DFT results

| compound | symmetry | case | theory | remark | result | experiment |
|---|---|---|---|---|---|---|
| Si3C | R3m | at 10 GPa | vdW-DF2 | - | volume 14.5 Å³ per atom | - |
| BiSbTe2I2 | Pm, #6 | - | MACE-MPA-0+D3(BJ) (machine-learned potential) | - | shear modulus (Hill average) 13.76 GPa; Young's modulus (Hill average) 35.46 GPa; Poisson's ratio (Hill average) 0.288 | - |
| Th2N2Se | P-3m1, #164 | +2% uniaxial strain along [1-100] | HISS+SOC | - | computed smallest direct gap 2.867 eV | - |
| Ba2SiO4 | I4/mmm | - | r2SCAN | - | computed band gap 3.41 eV | - |
| TiNbGe | I4/mmm, #139 | - | MS2 | - | volume 16.7 Å³ per atom | - |
| ordered FeSn0.5Ge0.5 | P4/mmm, #123 | - | vdW-DF3-opt1 | - | volume 13.1 Å³ per atom | - |
| ZrNiAuAl | P-6m2, #187 | - | SevenNet-0 (machine-learned potential) | - | bulk modulus 146 GPa | - |
| KH2I | P21/m, #11 | - | rVV10 | without LO-TO splitting | highest zone-center phonon frequency 4266 cm⁻¹ | - |
| IrSb2 | Fm-3m, #225 | - | WC | - | volume 22.2 Å³ per atom | - |
| AuMgCu2 | P4/mmm, #123 | - | PBEsol | - | formation energy -0.21 eV per atom | - |
| Ca3As2P | P-62m, #189 | -1.5% uniaxial strain along [0001] | SevenNet-0 (machine-learned potential) | without LO-TO splitting | highest zone-center phonon frequency 402 cm⁻¹ | - |
| wurtzite zinc selenide | P63mc, #186 | +0.5% uniaxial strain along [11-20] | PBEsol+U | - | computed smallest direct gap 1.369 eV | unstrained ZnSe (P63mc): band gap 2.79 eV (single crystal, 295 K, photoconductivity maximum) |
| AgBiSBr2 | Cmcm | - | PBEsol | - | formation energy -0.56 eV per atom | - |
| Hf2NiS4 | Cm | - | MACE-MPA-0+D3(BJ) (machine-learned potential) | - | elastic Debye temperature 319.7 K | - |
| ZrTa2GaC2 | P63mc, #186 | - | r2SCAN | - | volume 13.9 Å³ per atom | - |
| VSb2 | I4/mcm | -3% biaxial strain in the (110) plane, other dimensions held | PET-OMat-S (machine-learned potential) | - | lowest optical phonon at the zone centre (negative if imaginary) 109.9 cm⁻¹ | - |